With r²SCAN+rVV10, we obtain for silver indium ditelluride (Pna21, no. 33) a volume of 33.5 Å³ per atom. In experiments on AgInTe2 (I-42d), the volume is 33.02 Å³/atom (diffraction). With r²SCAN, we obtain for LaNiGeN (P4/nmm, no. 129) a volume of 16.0 Å³ per atom.